crystal & symmetry & case & experimental value & method & remark & result \\
\hline
ordered Sc0.625In0.375N & Pmm2 & uniaxial [010] strain of +2.4%, laterally clamped & - & r²SCAN & - & electron effective mass 0.37 m_e \\
PbMg3Se2Te2 & Cm & in the PbCd3Se2Te2 lattice & - & HSE06@PBE & - & calculated smallest direct gap 2.696 eV \\
B2 NiMn & - & (001) biaxial strain, ε = -1% & unstrained NiMn (Pm-3m): volume 13.23 Å³/atom (diffraction) & PET-OMat-S (machine-learned potential) & - & volume 12.3 Å³/atom \\
monoclinic NiP2 & - & (100) biaxial strain, ε = +1.6% & unstrained NiP2 (C2/c): optical gap 0.73 eV (298 K) & HSEsol & doubtful: the k-points may have missed a band edge, or a crossing of bands & calculated band gap 1.05 eV \\
InGaPAs & P3m1 & +1% biaxial strain in the (11-20) plane, other dimensions held & - & PET-OMat-S+D3(BJ) (machine-learned potential) & - & lowest optical phonon at the zone centre (negative if imaginary) 49.55 cm⁻¹ \\
rhombohedral BaTiO3 & - & uniaxial [0001] strain of -4.5%, laterally clamped & - & PET-OMat-S (machine-learned potential) & - & energy relative to the unstrained cell 19.55 meV/atom; uniaxial stress, positive in tension -11.05 GPa \\
anti-NiAs-type NbN & - & (0001) biaxial strain, ε = +1.6% & unstrained NbN (P63/mmc): volume 10.55 Å³/atom (diffraction) & MACE-MPA-0 (machine-learned potential) & - & volume 11.1 Å³/atom \\
Ba2SrTi3O9 & Cmm2 & biaxially strained by -3.6% in the (010) plane, cell otherwise fixed & - & GGA-PBEsol & - & calculated band gap 1.80 eV \\